[HSE06+D3(BJ)] SiSe2 (Pa-3): average volume per atom = 18.0 Å³ per atom; vs observed: SiSe2 (Ibam): volume = 28.28 Å³/atom (diffraction)
[HSE06] LaYInZn (F-43m): average volume per atom = 27.2 Å³ per atom
[MACE-MPA-0 (machine-learned potential)] MgO2 (Pa-3), -1.5% biaxial strain in the (001) plane: average volume per atom = 9.7 Å³ per atom
[r²SCAN] Ta2NbAu6 (R-3m): average volume per atom = 17.1 Å³ per atom
[r²SCAN] HgCdSSe (R3m): average volume per atom = 27.4 Å³ per atom
[SG4] MgSc2Sn (P4/mmm): average volume per atom = 21.7 Å³ per atom
[LDA] SnSe2 (I4/mmm): average volume per atom = 23.6 Å³ per atom; vs observed: SnSe2 (P-3m1): volume = 25.64 Å³/atom (diffraction)
[SCAN+rVV10] HfNbF6 (Fm-3m) (remark: doubtful: a missing or small moment may come from starting with too little spin, or none): average volume per atom = 17.5 Å³ per atom
[r²SCAN] TiV2MoO6 (R3), biaxial ε_∥ = -1.2%, (11-20) plane (remark: doubtful): average volume per atom = 10.4 Å³ per atom
[PBEsol] RbNaMg2As2 (P4mm): average volume per atom = 26.3 Å³ per atom
[PBEsol] Fe4Al3 (I4/mmm): average volume per atom = 12.1 Å³ per atom
[PBEsol] Pd2Te (P63/mmc): average volume per atom = 18.9 Å³ per atom